cubic barium difluoride (Fm$\bar{3}$m), ε$_{biax}$ = -1% in the (111) plane by PET-OMat-S (machine-learned potential) → V/N 20.4 Å³ per atom; vs experimental value: unstrained BaF2 (Fm-3m): volume 19.86 Å³/atom (diffraction)
C (Fd-3m) by PBE0@PBE → calculated bandgap 5.92 eV; vs experimental value: band gap 5.6 eV (diamond, 0 K)
β-mercuric sulfide (F$\bar{4}$3m) by GGA-PBEsol → V/N 25.5 Å³ per atom; vs experimental value: volume 25.05 Å³/atom (diffraction)
epsilon-HfH2 (I4/mmm) by PET-OMAD-S (machine-learned potential) (remark: without LO-TO splitting) → top zone-centre optical mode 1359 cm^-1